First-principles data

r2SCAN gives Co3Ir12Rh in P4/mmm a shear modulus of 197 GPa, a Young's modulus of 492 GPa, a Poisson ratio of 0.25, a density of 19.6 g/cm³, a hydrostatic bulk modulus of 327 GPa and a universal anisotropy index of 0.27.

r2SCAN+rVV10 gives C6H4Ag2N4 in P21/c a shear modulus of 20.2 GPa, a Young's modulus of 52.8 GPa, a Poisson ratio of 0.30, a density of 3.33 g/cm³, a hydrostatic bulk modulus of 19.6 GPa and a universal anisotropy index of 26.

r2SCAN predicts that MoRu7 in P-6m2 has a shear modulus of 196 GPa, a Young's modulus of 490 GPa, a Poisson ratio of 0.25, a density of 12.1 g/cm³, a hydrostatic bulk modulus of 329 GPa and a universal anisotropy index of 0.02.

r2SCAN gives Ag2NiPt3 in P-3m1 a shear modulus of 61.5 GPa, a Young's modulus of 166 GPa, a Poisson ratio of 0.35, a density of 15.7 g/cm³, a hydrostatic bulk modulus of 187 GPa and a universal anisotropy index of 1.3.

When BeF2 (amorphous) is measured, the Poisson's ratio is 0.147 (298 K) and the bulk modulus is 19 GPa (adiabatic). When BeF2 (amorphous, glass) is measured, the density is 1.982 g/cm³. r2SCAN gives alpha-quartz beryllium fluoride a shear modulus of 25.4 GPa, a Young's modulus of 56.5 GPa, a Poisson ratio of 0.11, a density of 2.40 g/cm³, a hydrostatic bulk modulus of 24.0 GPa and a universal anisotropy index of 0.83.

r2SCAN gives C2Hf3N2Nb in R-3m a shear modulus of 191 GPa, a Young's modulus of 464 GPa, a Poisson ratio of 0.22, a density of 12 g/cm³, a hydrostatic bulk modulus of 272 GPa and a universal anisotropy index of 0.12.

r2SCAN+rVV10 predicts that C12H14O2S in P-1 has a shear modulus of 6.6 GPa, a Young's modulus of 17.0 GPa, a Poisson ratio of 0.28, a density of 1.43 g/cm³, a hydrostatic bulk modulus of 12.7 GPa and a universal anisotropy index of 1.4.

Measurements on MnNi4 (alloy, Fm-3m) find a Young's modulus of 191 GPa (nanoindentation). r2SCAN predicts that MnNi4 in Immm has a shear modulus of 90.1 GPa, a Young's modulus of 233 GPa, a Poisson ratio of 0.29, a density of 8.62 g/cm³, a hydrostatic bulk modulus of 188 GPa and a universal anisotropy index of 1.4.

Measurements on PdSe2 (distorted pyrite-type orthorhombic, Pbca) find a density of 6.77 g/cm³. r2SCAN+rVV10 gives 1T-palladium diselenide a shear modulus of 27.4 GPa, a Young's modulus of 71.9 GPa, a Poisson ratio of 0.31, a density of 7.36 g/cm³, a hydrostatic bulk modulus of 55.9 GPa and a universal anisotropy index of 2.0.

r2SCAN gives AlCu2GeLa in P4/nmm a shear modulus of 58.0 GPa, a Young's modulus of 146 GPa, a Poisson ratio of 0.25, a density of 6.65 g/cm³, a hydrostatic bulk modulus of 98.6 GPa and a universal anisotropy index of 0.43.

r2SCAN gives MgZn2-type Re2Tb a shear modulus of 47.7 GPa, a Young's modulus of 133 GPa, a Poisson ratio of 0.40, a density of 15.8 g/cm³, a hydrostatic bulk modulus of 214 GPa and a universal anisotropy index of 0.68.

r2SCAN predicts that In8IrLa2 in P4/mmm has a shear modulus of 37.7 GPa, a Young's modulus of 95.3 GPa, a Poisson ratio of 0.26, a density of 8.31 g/cm³, a hydrostatic bulk modulus of 67.3 GPa and a universal anisotropy index of 0.02.

r2SCAN+rVV10 gives Ba2GaNSn in P21/m a shear modulus of 24.5 GPa, a Young's modulus of 61.7 GPa, a Poisson ratio of 0.26, a density of 5.46 g/cm³, a hydrostatic bulk modulus of 41.3 GPa and a universal anisotropy index of 0.31.

When MgO (Fm-3m) is measured, the Young's modulus is 310 GPa (ceramic, typical value), the Poisson's ratio is 0.175, the density is 3.58 g/cm³ (Irtran 5) and the bulk modulus is 160.3 GPa (isothermal). When MgO (cubic, Fm-3m) is measured, the shear modulus is 130.3 GPa. r2SCAN predicts that magnesium oxide in P63mc has a shear modulus of 52.2 GPa, a Young's modulus of 138 GPa, a Poisson ratio of 0.32, a density of 2.82 g/cm³, a hydrostatic bulk modulus of 125 GPa and a universal anisotropy index of 0.09.

r2SCAN gives Au2LaSr in Amm2 a shear modulus of 19.0 GPa, a Young's modulus of 51.1 GPa, a Poisson ratio of 0.35, a density of 9.09 g/cm³, a hydrostatic bulk modulus of 55.1 GPa and a universal anisotropy index of 0.24.

r2SCAN gives GeIrSe in P21/c a shear modulus of 89.9 GPa, a Young's modulus of 224 GPa, a Poisson ratio of 0.24, a density of 10.5 g/cm³, a hydrostatic bulk modulus of 144 GPa and a universal anisotropy index of 0.35.

Measurements on Rb2Te (phase not stated) find a density of 3.62 g/cm³ (pycnometric). r2SCAN+rVV10 predicts that α-rubidium telluride has a shear modulus of 5.6 GPa, a Young's modulus of 14.7 GPa, a Poisson ratio of 0.31, a density of 3.68 g/cm³, a hydrostatic bulk modulus of 12.3 GPa and a universal anisotropy index of 0.74.

r2SCAN predicts that iridium(III) selenide in R-3c has a shear modulus of 77.4 GPa, a Young's modulus of 198 GPa, a Poisson ratio of 0.28, a density of 10.8 g/cm³, a hydrostatic bulk modulus of 148 GPa and a universal anisotropy index of 0.63.

r2SCAN+rVV10 gives La3OSn in Pm-3m a shear modulus of 38.7 GPa, a Young's modulus of 99.6 GPa, a Poisson ratio of 0.29, a density of 7.17 g/cm³, a hydrostatic bulk modulus of 77.6 GPa and a universal anisotropy index of 0.08.

r2SCAN predicts that Y6CoRh5 in Cmmm has a shear modulus of 42.9 GPa, a Young's modulus of 114 GPa, a Poisson ratio of 0.32, a density of 7.70 g/cm³, a hydrostatic bulk modulus of 108 GPa and a universal anisotropy index of 0.05.

r2SCAN gives IMg2NaO6 in Pnnm a shear modulus of 72.6 GPa, a Young's modulus of 181 GPa, a Poisson ratio of 0.24, a density of 4.27 g/cm³, a hydrostatic bulk modulus of 117 GPa and a universal anisotropy index of 0.07.

r2SCAN+rVV10 predicts that Cl6Ga4H in Pmn21 has a shear modulus of 7.9 GPa, a Young's modulus of 20.4 GPa, a Poisson ratio of 0.30, a density of 3.15 g/cm³, a hydrostatic bulk modulus of 16.6 GPa and a universal anisotropy index of 0.25.

r2SCAN predicts that BaPd12Si6 in R-3m has a shear modulus of 40.9 GPa, a Young's modulus of 110 GPa, a Poisson ratio of 0.34, a density of 8.43 g/cm³, a hydrostatic bulk modulus of 115 GPa and a universal anisotropy index of 0.27.

r2SCAN predicts that Al3CuLa in I4mm has a shear modulus of 57.7 GPa, a Young's modulus of 141 GPa, a Poisson ratio of 0.23, a density of 4.80 g/cm³, a hydrostatic bulk modulus of 85.9 GPa and a universal anisotropy index of 0.38.

r2SCAN predicts that MnNiSn in F-43m has a shear modulus of 44.3 GPa, a Young's modulus of 116 GPa, a Poisson ratio of 0.31, a density of 7.52 g/cm³, a hydrostatic bulk modulus of 102 GPa and a universal anisotropy index of 0.01.

r2SCAN+rVV10 gives Br4Na2Zn in Pnma a shear modulus of 7.4 GPa, a Young's modulus of 19.6 GPa, a Poisson ratio of 0.32, a density of 3.56 g/cm³, a hydrostatic bulk modulus of 17.7 GPa and a universal anisotropy index of 0.33.

In experiments on ZnS (P63mc), the shear modulus is 33.3 GPa (single crystal), the Young's modulus is 87.3 GPa (single crystal), the Poisson's ratio is 0.31 (single crystal), the density is 4.09 g/cm³ (wurtzite 2H, X-ray density) and the bulk modulus is 80 GPa (energy-dispersive x-ray diffraction in a diamond anvil cell). r2SCAN predicts that 2H-zinc sulfide has a shear modulus of 35.3 GPa, a Young's modulus of 92.0 GPa, a Poisson ratio of 0.30, a density of 4.13 g/cm³, a hydrostatic bulk modulus of 78.1 GPa and a universal anisotropy index of 0.22.

r2SCAN gives LaNi5Ge2 in Immm a shear modulus of 51.0 GPa, a Young's modulus of 137 GPa, a Poisson ratio of 0.34, a density of 8.25 g/cm³, a hydrostatic bulk modulus of 142 GPa and a universal anisotropy index of 0.94.

Experimentally, Na3BN2 (P21/c) has a density of 2.1 g/cm³ (monoclinic). r2SCAN predicts that Na3BN2 in P21/c has a shear modulus of 25.5 GPa, a Young's modulus of 65.6 GPa, a Poisson ratio of 0.29, a density of 2.19 g/cm³, a hydrostatic bulk modulus of 50.9 GPa and a universal anisotropy index of 0.70.

r2SCAN predicts that Co8Rh in I4/mmm has a shear modulus of 103 GPa, a Young's modulus of 265 GPa, a Poisson ratio of 0.29, a density of 9.39 g/cm³, a hydrostatic bulk modulus of 210 GPa and a universal anisotropy index of 1.3.

r2SCAN gives Zr4As3 in I-43d a shear modulus of 64.9 GPa, a Young's modulus of 168 GPa, a Poisson ratio of 0.29, a density of 7.20 g/cm³, a hydrostatic bulk modulus of 135 GPa and a universal anisotropy index of 0.85.

r2SCAN+rVV10 predicts that V2MoS6 in C2/m has a shear modulus of 27.7 GPa, a Young's modulus of 69.1 GPa, a Poisson ratio of 0.25, a density of 4.04 g/cm³, a hydrostatic bulk modulus of 39.0 GPa and a universal anisotropy index of 6.4.